Computed values

Calculations on Ga3Hf2Rh (Cm, No. 8) with DFT-r2SCAN yield an average volume per atom of 16.9 A^3/atom.
With DFT-r2SCAN, we obtain for Co3GeSi2 (P6/mmm, No. 191) an average volume per atom of 12.6 A^3/atom.
Calculations on TaNbVRh (P4mm) with DFT-r2SCAN yield an average volume per atom of 15.7 A^3/atom.
With DFT-r2SCAN, we obtain for Au2BaGa2Mg (P-3m1, No. 164) an average volume per atom of 22.9 A^3/atom.
With DFT-r2SCAN, we obtain for Al3Co2Zn (P4/mmm, No. 123) an average volume per atom of 12.5 A^3/atom.
Calculations on Br6NpPbTl (Cc, No. 9) with r²SCAN+rVV10 yield an average volume per atom of 33.5 A^3/atom.
With DFT-r2SCAN, we obtain for InNi2Sr2 (C2/c, No. 15) an average volume per atom of 23.6 A^3/atom.
Calculations on Co8Ge (I4/mmm, No. 139) with DFT-r2SCAN yield an average volume per atom of 11.2 A^3/atom.
Calculations on La8GeBi3Te4 (R-3m) with r²SCAN+rVV10 yield an average volume per atom of 34.5 A^3/atom.
Calculations on Li7US6 (R3) with DFT-r2SCAN yield an average volume per atom of 18.6 A^3/atom.
Calculations on MgO7P2V (P-1, No. 2) with r²SCAN+U yield an average volume per atom of 11.0 A^3/atom.
Calculations on LaCu5Ga2 (Immm) with DFT-r2SCAN yield an average volume per atom of 16.1 A^3/atom.
With DFT-r2SCAN, we obtain for GePt9Zr2 (P4/mmm, No. 123) an average volume per atom of 15.9 A^3/atom.
Calculations on ScMnCoP2 (I-4m2) with DFT-r2SCAN yield an average volume per atom of 12.8 A^3/atom.
With DFT-r2SCAN, we obtain for AuGa3Mg2 (Pmm2, No. 25) an average volume per atom of 18.3 A^3/atom.
With r²SCAN+rVV10, we obtain for BiSn4 (R-3m, No. 166) an average volume per atom of 27.8 A^3/atom.
Calculations on Dy4Ga12Pd (Im-3m, No. 229) with DFT-r2SCAN yield an average volume per atom of 18.4 A^3/atom.
Calculations on Am3O7Sb (P-1, No. 2) with DFT-r2SCAN yield an average volume per atom of 14.3 A^3/atom.
Calculations on Bi7Fe3O21Ti3 (Cm, No. 8) with r²SCAN+U yield an average volume per atom of 13.1 A^3/atom.
Calculations on AgFe2Hf3 (P4/mmm, No. 123) with DFT-r2SCAN yield an average volume per atom of 17.1 A^3/atom.
Calculations on Ni2Rh4Zn (C2/m, No. 12) with DFT-r2SCAN yield an average volume per atom of 12.9 A^3/atom.
Calculations on CuGe5Y8 (I-4, No. 82) with DFT-r2SCAN yield an average volume per atom of 24.5 A^3/atom.
With r²SCAN+rVV10, we obtain for AgPd2Br6 (C2/c) an average volume per atom of 26.2 A^3/atom.
Calculations on ordered Sr0.5Ca0.5Bi2 (Pm, No. 6) with r²SCAN+rVV10 yield an average volume per atom of 32.0 A^3/atom.
Calculations on C10H18CaCl2F2N2O4 (P2_1, No. 4) with r²SCAN+rVV10 yield an average volume per atom of 10.7 A^3/atom.
Calculations on K2Al2Sb3 (P21/c) with r²SCAN+rVV10 yield an average volume per atom of 31.5 A^3/atom. Experiment gives it a volume of 31.62 Å³/atom (293 K, diffraction).
With DFT-r2SCAN, we obtain for MnGe (P63/mmc) an average volume per atom of 16.3 A^3/atom.
With DFT-r2SCAN, we obtain for CLi2O7PTl (P2_1/m, No. 11) an average volume per atom of 12.1 A^3/atom.
With r²SCAN+U, we obtain for Fe2GdMgO6 (P1, No. 1) an average volume per atom of 10.6 A^3/atom.
Calculations on Ca2N2Ni3 (Cmce, No. 64) with DFT-r2SCAN yield an average volume per atom of 15.4 A^3/atom.
With DFT-r2SCAN, we obtain for AlGa2Zn6 (C2/m, No. 12) an average volume per atom of 16.4 A^3/atom.
With r²SCAN+rVV10, we obtain for AsI4P3Sr8 (R-3m, No. 166) an average volume per atom of 34.5 A^3/atom.